[PBE0] spinel cadmium indate (Fd-3m, #227): E_form = -1.5 eV atom⁻¹
[r2SCAN] yttrium barium copper oxide (Pmmm, #47): E_form = -2.1 eV atom⁻¹; vs experiment: formation enthalpy -2660 kJ/mol (solution calorimetry)
[r²SCAN0] K2Au2SnS4 (P-1, #2): computed direct band gap = 4.02 eV
[r²SCAN+D3] low-barium disilicate: cell volume per atom = 15 Å³/atom; vs experiment: volume 15.05 Å³/atom (diffraction)
[LDA] magnesium aluminate spinel (Fd-3m, #227): elastic modulus C33 = 283 GPa, elastic modulus C44 = 149 GPa, elastic modulus C66 = 149 GPa; vs experiment: C44 156.6 GPa (spinel, single crystal, 298 K, natural crystal, adiabatic, before heat treatment, rectangular parallelepiped resonance)
[HSE06+D3] zincospiroffite (Zn2Te3O8): lattice constant a = 12.550 Å, b-axis length = 5.139 Å, c lattice constant = 11.658 Å, β = 99.43 degrees; vs experiment: a = 12.673 Å (powder X-ray diffraction, on the paper's own axes)
[vdW-DF2] beta-lead dioxide (P4_2/mnm, #136): cell volume per atom = 16 Å³/atom; vs experiment: volume 13.88 Å³/atom (diffraction)
[vdW-DF2] tetragonal potassium borohydride: lattice constant a = 4.713 Å, c lattice constant = 6.590 Å; vs experiment: a = 4.7, c = 6.598 Å (10 K, X-ray powder diffraction)
[AM05] BaCuSF (P4/nmm): lattice constant a = 4.051 Å, c lattice constant = 8.991 Å; vs experiment: a = 4.123, c = 9.033 Å
[MS2] Nb4AlC3 MAX phase: G (polycrystalline average) = 156 GPa, E (polycrystalline average) = 381 GPa, isotropic Poisson ratio ν = 0.221, elastic modulus C11 = 446 GPa, elastic modulus C12 = 130 GPa, elastic modulus C13 = 136 GPa; vs experiment: shear modulus 127 GPa, Young's modulus 306 GPa, Poisson's ratio 0.2 (413 MAX phase)
[DD-RSH-CAM with spin-orbit coupling] orthorhombic perovskite lanthanum gallate, r2SCAN-optimized structure: computed energy band gap = 6.5 eV; vs experiment: band gap 4.4 eV
[PBE] paramelaconite (Cu4O3): computed energy band gap = 0.0 eV; vs experiment: Cu4O3 (I41/amd): band gap 1.34 eV (film, UV-visible transmission)
[PBEsol] Gd3Ga5O12 (Ia-3d): E_form = -2.6 eV atom⁻¹
[r2SCAN] rock-salt sodium fluoride: computed direct band gap = 7.19 eV; vs experiment: band gap 12.0 eV (298 K, approximate value)
[LDA] gamma-silver tungstate (Fd-3m, #227): computed energy band gap = 1.4 eV; vs experiment: band gap 3.21 eV (powder, diffuse reflectance)
[HSE06] baddeleyite-type hafnium oxide: computed energy band gap = 5.7 eV; vs experiment: band gap 5.8 eV (monoclinic)